formula & symmetry & case & lab value & theory & result \\
\hline
orthorhombic Li2Na2HfTe4 & C222, No. 21 & - & - & r2SCAN & frequency of the lowest Γ-point optical mode (negative values denote imaginary frequencies) -33.37 cm-1; average ε_∞ 2.724; static refractive index n(0) averaged over directions 1.650 \\
tetragonal MgAu2O4 & I41/a, No. 88 & - & - & PBEsol & frequency of the lowest Γ-point optical mode (negative values denote imaginary frequencies) -58.93 cm-1; average ε_∞ 7.386; static refractive index n(0) averaged over directions 2.718 \\
2H-niobium diselenide & P63/mmc, No. 194 & - & - & r2SCAN+D3(BJ) & frequency of the lowest Γ-point optical mode (negative values denote imaginary frequencies) 18.92 cm-1 \\
tetragonal ordered In0.5Al0.5P & I-42d, No. 122 & -3% isotropic strain within the (001) plane & - & LDA & frequency of the lowest Γ-point optical mode (negative values denote imaginary frequencies) 76.72 cm-1 \\
tetragonal TaTiW3 & I4mm, No. 107 & - & - & PBEsol & frequency of the lowest Γ-point optical mode (negative values denote imaginary frequencies) 92.39 cm-1; phonon-limited basal-plane resistivity at room temperature 9.238 μΩ-cm; phonon-limited resistivity along the c axis at room temperature 16.36 μΩ-cm; λ 0.479; average distance an electron travels between collisions at room temperature 7.060 nm \\
trigonal LiNaAg2Se2 & P-3m1, No. 164 & - & - & PET-OMAD-S (machine-learned potential) & frequency of the lowest Γ-point optical mode (negative values denote imaginary frequencies) 35.77 cm-1 \\
B2 rhodium aluminide & - & +2% uniaxial deformation along [110] & - & r2SCAN & frequency of the lowest Γ-point optical mode (negative values denote imaginary frequencies) 265.9 cm-1 \\
ZrAgZn & P-6m2 & - & - & PBEsol & frequency of the lowest Γ-point optical mode (negative values denote imaginary frequencies) 83.35 cm-1 \\
monoclinic ordered Ga0.5Al0.5N & Cm, No. 8 & +2.25% uniaxial deformation along [100] & Ga0.5Al0.5N (alloy, P63mc): electronic permittivity 4.4 (film, in the basal plane, infrared ellipsometry) & r2SCAN & frequency of the lowest Γ-point optical mode (negative values denote imaginary frequencies) 158.6 cm-1; average ε_∞ 4.803; static refractive index n(0) averaged over directions 2.192 \\
cubic TiIrCoAl & F-43m, No. 216 & external pressure of 4 GPa & - & HSE06 & frequency of the lowest Γ-point optical mode (negative values denote imaginary frequencies) 196.2 cm-1 \\
tetragonal La3AuGa2 & P4/mmm, No. 123 & - & - & PBEsol & frequency of the lowest Γ-point optical mode (negative values denote imaginary frequencies) 52.40 cm-1 \\
trigonal Ta2Sn2S7Se & P3m1, No. 156 & - & - & rVV10 & frequency of the lowest Γ-point optical mode (negative values denote imaginary frequencies) 17.84 cm-1 \\
double perovskite strontium aluminum tantalate & Fm-3m, No. 225 & -2.4% uniaxial deformation along [001] & - & PBEsol & frequency of the lowest Γ-point optical mode (negative values denote imaginary frequencies) -75.32 cm-1 \\
orthorhombic ordered Zr0.5Ti0.5Si & Amm2, No. 38 & - & - & PBEsol & frequency of the lowest Γ-point optical mode (negative values denote imaginary frequencies) 176.3 cm-1; λ 0.147; average distance an electron travels between collisions at room temperature 17.21 nm \\
rhombohedral Ge3Pb6C & R3m, No. 160 & - & - & r2SCAN & frequency of the lowest Γ-point optical mode (negative values denote imaginary frequencies) 14.44 cm-1 \\
tetragonal LaCoSb2 & P4/nmm, No. 129 & - & - & PET-OMat-S (machine-learned potential) & frequency of the lowest Γ-point optical mode (negative values denote imaginary frequencies) 56.82 cm-1 \\
rhombohedral Ni2Ag3 & R-3m, No. 166 & - & - & MACE-MPA-0 (machine-learned potential) & frequency of the lowest Γ-point optical mode (negative values denote imaginary frequencies) 46.09 cm-1 \\
monoclinic NiTi & P21/m, No. 11 & -1% uniaxial deformation along [100] & - & r2SCAN & frequency of the lowest Γ-point optical mode (negative values denote imaginary frequencies) 155.8 cm-1 \\
orthorhombic RhAsS & Pca21, No. 29 & - & - & r2SCAN & frequency of the lowest Γ-point optical mode (negative values denote imaginary frequencies) 145.8 cm-1; lattice thermal conductivity (κ_xx + κ_yy + κ_zz)/3 at room temperature 28.37 W/mK; lattice thermal conductivity (κ_xx + κ_yy + κ_zz)/3 at room temperature with one isotope per element 28.45 W/mK \\
rhombohedral YZnAsO & R-3m, No. 166 & - & - & MACE-MPA-0 (machine-learned potential) & frequency of the lowest Γ-point optical mode (negative values denote imaginary frequencies) 72.79 cm-1 \\
tetragonal indium bismuthide & P4/nmm, No. 129 & (001) in-plane biaxial strain of +2.4%, no out-of-plane cell relaxation & - & rev-vdW-DF2 & frequency of the lowest Γ-point optical mode (negative values denote imaginary frequencies) 36.75 cm-1 \\
orthorhombic Sn3HgS4 & Cmmm, No. 65 & - & - & PBEsol & frequency of the lowest Γ-point optical mode (negative values denote imaginary frequencies) 40.52 cm-1 \\
monoclinic ordered ZnS0.6Te0.4 & C2, No. 5 & +3% uniaxial deformation along [010] & - & PBEsol & frequency of the lowest Γ-point optical mode (negative values denote imaginary frequencies) 72.57 cm-1 \\
L10 TaIr & - & - & - & HSEsol & frequency of the lowest Γ-point optical mode (negative values denote imaginary frequencies) 130.2 cm-1 \\